PBE0@PBE predicts that a freestanding sheet of Bi2 Te3 (-1% in-plane biaxial strain) has a calculated smallest direct gap of 2.449 eV.
PET-OMat-S+D3(BJ) (machine-learned potential) gives Al1 Ga1 N2 (P3m1) (remark: without LO-TO splitting) a maximum zone-center phonon frequency (no LO-TO splitting) of 706 cm⁻¹.
PBEsol gives Au2S (Pn-3m) (at 1.5 GPa) (remark: doubtful) an a-axis lattice constant of 5.243 Å, a mean NN distance of 2.270 Å, a shortest Au nearest-neighbour distance of 2.270 Å and a d_max from Au to its first coordination shell of 2.270 Å. Experiment gives Au2S (Pn-3m) at ambient pressure a = 5.021 Å (diffraction).
PET-MAD-S 1.6 (machine-learned potential) gives Si3Ge2Sn (P3m1) a mean atomic volume of 23 Å^3/atom.
rev-vdW-DF2 gives SiBr4 (P21/c) (+1.5% uniaxial strain along [001]) an average electron effective mass of 0.61 m_0.
LDA predicts that Al2 N1 P1 (P3m1) has an elastic constant C44 of 54.28 GPa.
r2SCAN gives Mo2 Nb1 (P3̄m1) (biaxial ε∥ = +1.2%, (0001) plane) an electronic DOS in a window of about ±0.2 eV centered on the Fermi energy of 0.521 states/eV per atom and an average in-plane normal stress (+ tensile, − compressive) of 3.665 GPa.
SevenNet-l3i5 (machine-learned potential) gives Mo3 Ni2 Ru1 Si3 (P3m1) a mean atomic volume of 15 Å^3/atom.
SevenNet-l3i5 (machine-learned potential) predicts that Ag3Cu3Sn2 (Pmm2) has an incompressibility of 90 GPa.
PBE predicts that GeSiO4 (I-4) (+0.75% biaxial strain in the (001) plane) has a low-frequency dielectric constant of 5.
AM05+U predicts that Br2 Ca1 H2 K2 (P4/mmm) has a calculated smallest direct gap of 3.429 eV.
PW91 gives a sheet of WTe2 (+1.5% biaxial strain in its plane) a calculated band-gap energy of 0.0 eV.
PBE predicts that Bi2 Co1 In2 Ni1 (R3m) has a mean atomic volume of 22 Å^3/atom.
PBE+U gives O4 Si1 Zn2 (I4̄2m) a directionally averaged hole effective mass (harmonic mean) of 1.700 m_0.
PBE predicts that cubic Li₂S has a lowest optical-branch frequency at the BZ center (negative for an imaginary mode) of 321.4 cm⁻¹.
r²SCAN+rVV10 gives V2O5 (I4/mmm) (at 5 GPa) an electronic DOS in a window of about ±0.2 eV centered on the Fermi energy of 0.243 states/eV per atom.
GW (G₀W₀@PBE) gives Ge2 S1 Te1 (Cm) (biaxial ε∥ = -2.25%, (100) plane) a calculated smallest direct gap of 0.427 eV.
MACE-MPA-0 (machine-learned potential) gives As1 Bi1 Ge2 Te5 (P3m1) (P3m1 chemical order, 10% hetero-pairs) (remark: doubtful: it includes the strain energy of another functional's geometry) an E_form of -0.1 eV atom⁻¹.
MACE-MPA-0 (machine-learned potential) gives Al1 Ga1 P3 Tl1 (Imm2) (remark: without LO-TO splitting) a maximum zone-center phonon frequency (no LO-TO splitting) of 396 cm⁻¹.
SevenNet-0 (machine-learned potential) gives B2 CoGa (Pm3̄m) (biaxial ε∥ = +3%, (110) plane) (remark: without LO-TO splitting) a maximum zone-center phonon frequency (no LO-TO splitting) of 207 cm⁻¹.
SevenNet-0 (machine-learned potential) predicts that O5 Pb2 Te1 (C2/c) has a mean atomic volume of 15 Å^3/atom. Experiment gives it a volume of 14.66 Å³/atom (diffraction).
PET-OMAD-S (machine-learned potential) predicts that N2 Nb1 Ta1 (Imm2) has an E_form of -1.3 eV atom⁻¹.
PBEsol predicts that CuAu-ordered Ga₂AsSb (P4̄m2) (+3% (001) biaxial strain, out-of-plane dimension fixed) has a total energy per atom referenced to zero strain of 17.70 meV per atom and an average in-plane normal stress (+ tensile, − compressive) of 3.525 GPa.
r2SCAN predicts that Al2 Fe1 La3 O9 (P4/mmm) (pressurized to 12 GPa) (remark: doubtful: the k-mesh, or the interpolation on it, may be too coarse) has a maximum atom-resolved spin moment of 2.325 μ_B.